As measured, AgGaSe2 (I-42d) has a volume of 24.42 Å³/atom (diffraction). vdW-DF2 gives chalcopyrite AgGaSe2 a volume of 28.3 Å³ per atom.
In the lab, Ca2Fe2O5 (Pnma) shows a volume of 12.40 Å³/atom (diffraction). RPBE predicts that brownmillerite Ca2Fe2O5 has a volume of 13.1 Å³ per atom.
PBE0 predicts that defect chalcopyrite ZnGa2Se4 has a volume of 24.4 Å³ per atom.
As measured, CdS (P63mc) has a volume of 25.12 Å³/atom (diffraction). r²SCAN+rVV10 predicts that wurtzite CdS has a volume of 25.0 Å³ per atom.
As measured, Cd1 Cs1 Se3 Y1 (Cmcm) has a volume of 30.91 Å³/atom (153 K, diffraction). revPBE+D3 predicts that Cd1 Cs1 Se3 Y1 [Cmcm] has a volume of 30.8 Å³ per atom.
Measurements on Ca (Fm-3m) find a volume of 43.34 Å³/atom (diffraction). HSE06 gives alpha-Ca a volume of 43.8 Å³ per atom.
Experiment gives TaCl5 (C2/m) a volume of 26.38 Å³/atom (193 K, diffraction). LAK gives TaCl5 [C2/m] a volume of 26.6 Å³ per atom.
SCAN gives NdAlGe [I41md] a volume of 22.0 Å³ per atom.
When RbSc(SeO3)2 (P63mc) is measured, the volume is 16.57 Å³/atom (298 K, diffraction). BEEF-vdW predicts that RbSc(SeO3)2 [P63mc] has a volume of 18.1 Å³ per atom.
In the lab, F3 Sb1 (Ama2) shows a volume of 16.76 Å³/atom (diffraction). PBE predicts that F3 Sb1 [Ama2] has a volume of 18.3 Å³ per atom.
In experiments on CuO (C2/c), the volume is 10.11 Å³/atom (diffraction). optB88-vdW predicts that monoclinic CuO [C2/c] has a volume of 11.1 Å³ per atom.
Experiment gives Cl4 Cu1 Rb2 (Cmce) a volume of 28.70 Å³/atom (diffraction). r²SCAN0 predicts that Cl4 Cu1 Rb2 [Cmce] has a volume of 28.6 Å³ per atom.
In experiments on CaNb2O6 (Pbcn), the volume is 12.41 Å³/atom (diffraction). MACE-MPA-0 (a learned potential that was trained on PBE), at its own relaxed structure and not DFT's gives columbite-type CaNb2O6 a volume of 13.2 Å³ per atom.
In experiments on Mn1 Pd1 (Pm-3m), the volume is 15.63 Å³/atom (diffraction). PET-OMATPES (a learned potential that was trained on r²SCAN), at its own relaxed structure and not DFT's gives Mn1 Pd1 [Pm-3m] (remark: in space group P4/mmm) a volume of 15.0 Å³ per atom.
As measured, UN (Fm-3m) has a volume of 14.56 Å³/atom (diffraction). PBE gives rock-salt UN a volume of 14.4 Å³ per atom.
In experiments on HoCoO3 (Pnma), the volume is 10.27 Å³/atom (diffraction). rVV10 predicts that orthorhombic HoCoO3 has a volume of 10.6 Å³ per atom.
When Lu1 Na1 S2 (R-3m) is measured, the volume is 21.69 Å³/atom (300 K, diffraction). r²SCAN+D3 predicts that Lu1 Na1 S2 [R-3m] has a volume of 21.1 Å³ per atom.
Measurements on NbSbO4 (Pna21) find a volume of 13.47 Å³/atom (diffraction). r²SCAN+D3 predicts that NbSbO4 [Pna21] has a volume of 13.4 Å³ per atom.
r²SCAN gives Eu1 Li1 P1 Se4 [Ama2] a volume of 25.7 Å³ per atom.
When CsAuCl3 (I4/mmm) is measured, the volume is 30.49 Å³/atom (diffraction). PBEsol gives tetragonal CsAuCl3 perovskite [I4/mmm] a volume of 29.1 Å³ per atom.
r²SCAN-L gives chalcopyrite CdGeAs2 [I-42d] a volume of 25.7 Å³ per atom.
In experiments on UO3 (Pm-3m), the volume is 17.82 Å³/atom (diffraction). revPBE gives β-UO3 (remark: it relaxed far from the starting structure) a volume of 17.7 Å³ per atom.
Experiment gives Al (Fm-3m) a volume of 16.41 Å³/atom (diffraction). r²SCAN0 predicts that face-centered cubic Al has a volume of 15.8 Å³ per atom.
revPBE predicts that 1T-VSe2 has a volume of 30.6 Å³ per atom.
As measured, HgF2 (Fm-3m) has a volume of 14.17 Å³/atom (diffraction). SCAN gives cubic HgF2 a volume of 14.1 Å³ per atom.
When InVO4 (Cmcm) is measured, the volume is 13.53 Å³/atom (diffraction). r²SCAN+D4 predicts that orthorhombic InVO4 has a volume of 13.4 Å³ per atom.
Measurements on CuSO4·5H2O (P-1) find a volume of 8.55 Å³/atom (295 K, diffraction). BEEF-vdW predicts that blue vitriol (CuSO4·5H2O) has a volume of 9.3 Å³ per atom.
In experiments on InCl (P213), the volume is 29.56 Å³/atom (diffraction). BLYP predicts that alpha-InCl [P2_13] (remark: it relaxed far from the starting structure) has a volume of 38.8 Å³ per atom.
Measurements on EuMnO3 (Pnma) find a volume of 11.67 Å³/atom (diffraction). AM05 gives EuMnO3 [Pnma] a volume of 10.9 Å³ per atom.
As measured, K2Si2O5 (Cc) has a volume of 15.15 Å³/atom (150 K, diffraction). PBE predicts that K2Si2O5 [Cc] has a volume of 16.1 Å³ per atom.
LAK gives Bi2 Cl3 Cs3 I6 [P-3m1] a volume of 44.4 Å³ per atom.
As measured, Nd3Te4 (I-43d) has a volume of 29.95 Å³/atom (diffraction). vdW-DF-cx gives Nd3Te4 [I-43d] a volume of 29.8 Å³ per atom.